Simulation summary

DFT (PBEsol) predicts that SrCaPb2TeS3 [Pm] has a cell volume per atom of 27 Å³ per atom.

GAM gives LiRuIn2 [Fm-3m] a cell volume per atom of 18 Å³ per atom. In the lab, it shows a volume of 16.69 Å³/atom (diffraction).

BEEF-vdW gives Ta4GaSi [I422] a cell volume per atom of 17 Å³ per atom.

PBEsol+D3 predicts that calcium hexafluoroplumbate [R-3] (remark: doubtful: it relaxed to a cell whose proportions differ from the given one's by over 8%) has a cell volume per atom of 15 Å³ per atom.

PET-OMat-S (machine-learned potential) predicts that YTiN2 [R-3m] has a cell volume per atom of 12 Å³ per atom.

DFT (r2SCAN) predicts that aluminum arsenide [P42/mnm] has a cell volume per atom of 24 Å³ per atom. As measured, AlAs (F-43m) has a volume of 22.67 Å³/atom (diffraction).

rev-vdW-DF2 gives TeSePtS6 [Cm] a cell volume per atom of 22 Å³ per atom.

hybrid DFT (HSE06) gives ZrTi2AgN [P4/mmm] (+2% uniaxial strain along [110]) a cell volume per atom of 15 Å³ per atom.

SevenNet-0 (machine-learned potential) gives Pt5Au [P4/mmm] (-1.2% biaxial strain in the (001) plane) a cell volume per atom of 16 Å³ per atom.

MACE-MPA-0 (machine-learned potential) gives ordered Sn1.5Si1.5Pb [Amm2] (at 3 GPa) a cell volume per atom of 29 Å³ per atom.

PET-MAD-S 1.6 (machine-learned potential) gives CsYHgF6 [P312] a cell volume per atom of 22 Å³ per atom.

DFT (r2SCAN) gives Li2CrOF5 [Cm] a cell volume per atom of 11 Å³ per atom.

TM predicts that BeHg3S2Se2 [Fmm2] has a cell volume per atom of 24 Å³ per atom.

r2SCAN+D3(BJ) gives PtSeTe [P-3m1] (-2.25% uniaxial strain along [1-100]) a cell volume per atom of 22 Å³ per atom.

DFT (PBEsol) gives Y2Si3 [Fdd2] a cell volume per atom of 19 Å³ per atom.

DFT (PBEsol) predicts that dolomite-type BaB2SnO6 has a cell volume per atom of 13 Å³ per atom.

DFT (PBEsol) predicts that ordered Mg0.5Zn0.5Y2ScN [I4/mmm] has a cell volume per atom of 20 Å³ per atom.

HISS gives Ag3VTe4 [P-43m] (+2% biaxial strain in the (110) plane) a cell volume per atom of 35 Å³ per atom.

PET-OMat-S (machine-learned potential) predicts that Mo2PtNi [Pmm2] has a cell volume per atom of 14 Å³ per atom.

hybrid DFT (HSE06) gives Al3B2As5 [R3m] (+1.2% biaxial strain in the (10-10) plane) a cell volume per atom of 19 Å³ per atom.

DFT (LDA) predicts that ScIrCoIn [F-43m] has a cell volume per atom of 15 Å³ per atom.

mBEEF predicts that K3RbSeTe [R3m] has a cell volume per atom of 44 Å³ per atom.

DFT (PBEsol) predicts that Ta8MnMo [P-1] (at 10 GPa) has a cell volume per atom of 16 Å³ per atom.

CAM-B3LYP gives ordered In0.375Ga0.625P0.25As0.75 [R3m] a cell volume per atom of 24 Å³ per atom.

DFT (PBEsol) gives La2Ni2GaAs [P-6m2] a cell volume per atom of 20 Å³ per atom.

B3LYP+SOC gives Ge7S5Se2 [R-3m] a cell volume per atom of 22 Å³ per atom.

hybrid DFT (HSE06) gives MgIn2ZrN4 [I-42m] a cell volume per atom of 15 Å³ per atom.

PET-OMat-S (machine-learned potential) gives HfPdZn2 [F-43m] a cell volume per atom of 16 Å³ per atom.

DFT (LDA) gives Nb3AsP2 [P-6m2] a cell volume per atom of 16 Å³ per atom.

LDA+U predicts that PbMgC2O6 [R-3] has a cell volume per atom of 11 Å³ per atom.

DFT (r2SCAN) predicts that hexagonal diamond silicon (+3% biaxial strain in the (10-10) plane) has a cell volume per atom of 21 Å³ per atom. Experimentally, unstrained Si (Fd-3m) has a volume of 20.02 Å³/atom (298 K, diffraction).

r2SCAN+SOC gives CaZrIr2 [P4/mmm] (-4.5% biaxial strain in the (001) plane) a cell volume per atom of 18 Å³ per atom.